First-principles data

- ScTe$_{2}$Sb$_{3}$Se [R3m, no. 160], biaxially strained by -3% in the (10$\bar{1}$0) plane, cell otherwise fixed: DFT-PBE (remark: doubtful) average DOS within approximately ±0.2 eV of the Fermi level 0.156 states/eV per atom
- Bi3SbTe6, sheet, +2% uniaxial strain along a shortest lattice vector: DFT-r2SCAN VBM depth below vacuum 5.52 eV
- hexagonal CsMgCl$_{3}$ [P6$_{3}$/mmc, no. 194], -0.75% [0001] uniaxial strain: DFT-PBE calculated E$_{g}$^dir 5.132 eV; vs experiment: unstrained CsMgCl3 (P63/mmc): band gap = 8.5 eV
- ordered Hf$_{0.5}$Zr$_{0.5}$O$_{2}$ [I4$_{1}$/a, no. 88], +1.2% [001] uniaxial strain: WC calculated E$_{g}$^dir 4.268 eV
- ordered Sn$_{0.625}$Si$_{0.375}$ [P3m1, no. 156]: DFT-PBEsol volumetric mass density 4.902 g/cm3, avg. NN distance r$_{NN}$ 2.600 Å, a-axis lattice constant 4.301 Å, lattice constant c 14.33 Å, ⟨d$_{NN}$⟩ (Sn site, 4-fold coordination) 2.710 Å
- BaAg$_{2}$Pb [R$\bar{3}$m, no. 166], -3% [0001] uniaxial strain: DFT-PBE average DOS within approximately ±0.2 eV of the Fermi level 0.301 states/eV per atom, Fermi-surface average of v$_{F}$ 6.781 10⁵ m/s, uniaxial stress (tension positive) -0.988 GPa
- Sr$_{2}$TiNbO$_{6}$ [I4/m, no. 87]: DFT-PBEsol calculated band gap 0.00 eV
- BiP$_{3}$Se$_{2}$Te$_{4}$ [Imm2, no. 44], under 6 GPa: DFT-r2SCAN a-axis lattice constant 3.893 Å, length of lattice vector b 5.718 Å, lattice constant c 20.95 Å, volumetric mass density 6.911 g/cm3, avg. NN distance r$_{NN}$ 2.754 Å, shortest bond length from Se to its first coordination sphere 2.712 Å
- TaReSe$_{4}$ [P$\bar{6}$m2, no. 187]: rev-vdW-DF2 average DOS within approximately ±0.2 eV of the Fermi level 0.774 states/eV per atom
- RbCsCuBr$_{4}$ [I$\bar{4}$m2, no. 119]: DFT-PBEsol lowest zone-center optical phonon frequency (negative if imaginary) -39.54 cm⁻¹
- C15 CaAl$_{2}$, under 2 GPa: PBEsol+D3 volume per atom 19.9 Å3/atom; vs experiment: CaAl2 (Fd-3m) at ambient pressure: volume = 21.49 Å³/atom (diffraction)
- SiC$_{3}$ [P$\bar{4}$m2, no. 115]: rev-vdW-DF2 single-crystal elastic constant C33 663.2 GPa, single-crystal elastic constant C44 307.3 GPa, Hill-averaged Poisson ratio 0.136, empirical Vickers hardness estimate 40.15 GPa, aggregate compressional wave velocity V$_{P}$ 13.82 km/s, polycrystalline shear wave velocity 8.972 km/s
- Ga$_{2}$AsN$_{3}$ [R3, no. 146]: AM05 (remark: doubtful: it includes the strain energy of another functional's geometry) enthalpy of formation 0.13 eV per atom
- HfZr2TiN4 [Imma], Imma order with 62% unlike pairs: DFT (LDA) (remark: doubtful: it includes the strain energy of another functional's geometry) ΔE relative to the Cmmm configuration -4.515 meV per atom
- MnFeNi$_{6}$ [P4/mmm, no. 123], +3% [001] uniaxial strain: MEAM (force field) volume per atom 11.4 Å3/atom
- ZrTi3O8 [Immm], -1% biaxial strain in the (001) plane: DFT-PBE hole effective mass (harmonic mean over directions) 2.357 m₀
- CrB-type CaSi, under 6 GPa: DFT-PBEsol average DOS within approximately ±0.2 eV of the Fermi level 0.457 states/eV per atom, melting point 1807 K; vs experiment: CaSi (Cmcm) at ambient pressure: melting point = 1597 K (handbook value)
- CuAu-ordered InGaP2 [P-4m2], -1% biaxial strain in the (001) plane: revPBE calculated band gap 0.89 eV; vs experiment: unstrained InGaP2 (phase not stated): band gap = 1.8 eV
- TiTaWSi$_{6}$ [P2, no. 3]: DFT-r2SCAN volume per atom 13.9 Å3/atom
- PdNiGe$_{2}$ [Pmn2$_{1}$, no. 31], +0.75% (001) biaxial strain: DFT-r2SCAN a-axis lattice constant 3.549 Å, length of lattice vector b 5.594 Å, lattice constant c 6.005 Å, volumetric mass density 8.646 g/cm3, avg. NN distance r$_{NN}$ 2.416 Å, shortest bond length from Pd to its first coordination sphere 2.406 Å
- Ag$_{3}$Cu$_{2}$NiSn$_{2}$ [Pmm2, no. 25]: DFT-PBEsol average DOS within approximately ±0.2 eV of the Fermi level 0.344 states/eV per atom
- Al$_{4}$PAs$_{2}$Sb [Pm, no. 6], -2.25% (010) biaxial strain: DFT-PBEsol a-axis lattice constant 6.506 Å, length of lattice vector b 4.123 Å, lattice constant c 6.870 Å, volumetric mass density 3.698 g/cm3, avg. NN distance r$_{NN}$ 2.418 Å, shortest bond length from P to its first coordination sphere 2.335 Å
- trigonal Te [P3$_{1}$21, no. 152], -1.2% [1$\bar{1}$00] uniaxial strain: DFT-PBEsol volume per atom 31.5 Å3/atom; vs experiment: unstrained Te (P3121): volume = 33.94 Å³/atom (diffraction)
- In$_{6}$N$_{5}$P [Cm, no. 8]: MACE-MPA-0 (machine-learned potential) incompressibility 97 GPa
- Ga$_{2}$AlAs$_{2}$Sb [Imm2, no. 44], -2.25% [100] uniaxial strain: HSE06@PBE calculated band gap 1.01 eV
- ordered Mg$_{0.5}$Zn$_{0.5}$O [P$\bar{6}$m2, no. 187]: DFT-PBEsol hole effective mass (harmonic mean over directions) 1.007 m₀
- LiAg$_{3}$Cl$_{2}$Br$_{2}$ [P4mm, no. 99], +2% [100] uniaxial strain: PBE0@PBE calculated E$_{g}$^dir 4.664 eV
- ordered GaTe$_{0.25}$Se$_{0.75}$ [P3m1, no. 156], +1.5% [1$\bar{1}$00] uniaxial strain: PBE+D3(BJ) CBM effective mass 0.08 m₀
- wurtzite GaAs: r2SCAN+D3(BJ)-ATM calculated band gap 1.06 eV; vs experiment: GaAs (cubic, F-43m): band gap = 1.4 eV (298 K)
- AuCuV$_{2}$Te$_{4}$ [P$\bar{6}$m2, no. 187]: PET-OMat-S (machine-learned potential) single-crystal elastic constant C44 7.77 GPa
- cubic SrTiO3 [Pm-3m], +1% biaxial strain in the (001) plane: DFT-PBE strain energy 2.785 meV per atom, half-trace of the in-plane stress tensor (compression negative) 3.484 GPa
- InAl$_{2}$N$_{2}$As [P3m1, no. 156]: PW91 enthalpy of formation -0.45 eV per atom